Calculated properties

Crystal, Symmetry, System, lab value, Functional, Remark, Result
Nb3V3S8, Pm, +1.2% biaxial strain in the (100) plane, -, DFT (PBEsol), -, longest S–X distance (X = first-shell neighbor) 2.642 Å; lattice strain perpendicular to the (100) planes -1.004 %
ordered Si0.5Ge0.5, "P-3m1, #164", uniaxial [0001] strain of -4.5%, "Si0.5Ge0.5 (diamond-type random alloy, Fd-3m): highest zone-centre phonon 490 cm⁻¹ (film, 300 K, Raman scattering)", DFT-LDA, without LO-TO splitting, maximum zone-center phonon frequency (no LO-TO splitting) 516 cm-1
ZrTaSi2, "Pmm2, #25", pressure: 2.5 GPa, -, DFT (PBE), -, DOS near EF (about ±0.4 eV) 0.478 states/eV per atom
ordered Mg0.125Hg0.375Zn0.5S, "Pm, #6", uniaxial [100] strain of +1.5%, -, SevenNet-0 (machine-learned potential), -, strain energy 0.890 meV atom⁻¹; uniaxial stress (tension positive) 0.830 GPa
Ga7AlSb8, P-4m2, -, -, PET-OMat-S (machine-learned potential), -, lowest optical phonon frequency at Γ (imaginary shown as negative) 32.25 cm-1
Zn4SSeTe2, P-42m, -, -, PET-OMat-S (machine-learned potential), -, lowest optical phonon frequency at Γ (imaginary shown as negative) 57.91 cm-1
InSc3O6, "Cm, #8", -, -, MACE-MPA-0 (machine-learned potential), -, volume 12.7 Å^3/atom
B2 CoGa, Pm-3m, -4.5% biaxial strain in the (001) plane, -, PET-MAD-S 1.6 (machine-learned potential), without LO-TO splitting, maximum zone-center phonon frequency (no LO-TO splitting) 267 cm-1
zinc tin trioxide (ZnSnO3), "C2/m, #12", -, -, rigid-ion Morse (force field), -, volume 12.1 Å^3/atom
potassium tetrafluorogallate (KGaF4), "I-4m2, #119", -, -, revPBE, -, electron effective mass 0.76 m_e
Pb2NbSnO6, "P4/mmm, #123", -, -, SCAN, doubtful: it includes the strain energy of another functional's geometry, E_form -1.85 eV atom⁻¹
Ti8CN3, "C222, #21", -, -, DFT (PBEsol), -, DOS near EF (about ±0.4 eV) 0.509 states/eV per atom
SnZrWSe6, "P3m1, #156", -, -, DFT-LDA, -, DOS near EF (about ±0.2 eV) 0.243 states/eV per atom
Sr2BiTaO6, "Pmm2, #25", pressure: 4 GPa, -, PET-OMat-S (machine-learned potential), -, volume 16.4 Å^3/atom
Sc3GaAlN5, I4mm, +0.75% biaxial strain in the (001) plane, -, r2SCAN meta-GGA, -, volume 10.7 Å^3/atom
ordered TiW0.5Mo0.5Si2, "Pm, #6", under biaxial strain of +2% in the (001) plane, -, DFT (PBE), -, cell length a 4.959 Å; b-axis length 4.119 Å; cell length c 5.852 Å; ρ 6.779 g/cm³; ⟨dNN⟩ 2.559 Å; minimum distance from Mo to its nearest neighbors 2.560 Å
NaLaSn2O6, "P4/mmm, #123", -, -, DFT (PBEsol), -, C33 295.0 GPa; C44 62.65 GPa; Poisson's ratio νH in the Hill approximation 0.287; aggregate compressional wave velocity VP 6.524 km/s; polycrystalline shear wave velocity 3.568 km/s; θD from the mean sound velocity 501.1 K
zinc germanium dinitride (ZnGeN2), "R3m, #160", -, -, PET-MAD-S 1.6 (machine-learned potential), -, E_form -0.19 eV atom⁻¹
Mg3Y2As4, P-43m, +1.5% biaxial strain in the (001) plane, -, mBJ, -, electron effective mass 0.50 m_e
indium monophosphide (InP), -, uniaxial [110] strain of -2%, InP (F-43m): band gap 1.3 eV (p-type), GW (G0W0 from LDA), -, calculated band-gap energy 0.95 eV
Si4C3Ge, "Cm, #8", -, -, SCAN, -, DOS near EF (about ±0.2 eV) 0.130 states/eV per atom
SrAl2SnO6, "P4/mmm, #123", -, -, DFT (PBEsol), -, ρ 5.753 g/cm³; ⟨dNN⟩ 1.995 Å; cell length a 3.741 Å; cell length c 7.349 Å; mean bond length between the Sn site and its 12 nearest neighbours 2.548 Å
B2 CoFe, Pm-3m, -, -, AM05, doubtful: it includes the strain energy of another functional's geometry, energy relative to the CuPt-type phase -110.3 meV atom⁻¹
tungsten monophosphide (WP), "I41md, #109", -, -, DFT (PBEsol), -, DOS near EF (about ±0.2 eV) 0.531 states/eV per atom; average Fermi velocity 4.764 10⁵ m/s; G_VRH 123.4 GPa; aggregate Young's modulus Y (VRH) 319.9 GPa; C11 430.1 GPa; C12 206.0 GPa
Ga2AlP3, "P3m1, #156", -, -, PET-MAD-S 1.6 (machine-learned potential), without LO-TO splitting, maximum zone-center phonon frequency (no LO-TO splitting) 441 cm-1
WHfSTe3, P-3m1, -, -, HSE06 hybrid DFT, -, calculated band-gap energy 0.00 eV
CuAlNBr, "I212121, #24", under biaxial strain of -0.8% in the (001) plane, -, PET-MAD-S 1.6 (machine-learned potential), -, strain energy 1.323 meV atom⁻¹; average in-plane stress (tensile positive) -1.654 GPa
Ti4CoNiCu2, "P4mm, #99", -, -, DFT (PBEsol), -, DOS near EF (about ±0.2 eV) 0.922 states/eV per atom; spin polarization ratio near the Fermi energy -17.93 %; maximum spin magnetic moment on a single atom 0.961 μB
Ba2HgFeS4, P4/mmm, +0.5% biaxial strain in the (110) plane, -, HSEsol, -, magnetic moment per atom 0.46 Bohr magnetons per atom
MoCo3, "Pm-3m, #221", in the TaCo3 lattice, -, DFT (PBE), -, DOS near EF (about ±0.2 eV) 0.795 states/eV per atom; average Fermi velocity 2.361 10⁵ m/s; spin polarization ratio near the Fermi energy -11.45 %; maximum spin magnetic moment on a single atom 0.353 μB
ordered InSbS1.5Te1.5, -, sheet, -, AM05, doubtful, conduction band minimum below the vacuum level 4.66 eV
moly disulfide (MoS2), -, sheet, -, AM05, without LO-TO splitting, maximum zone-center phonon frequency (no LO-TO splitting) 476 cm-1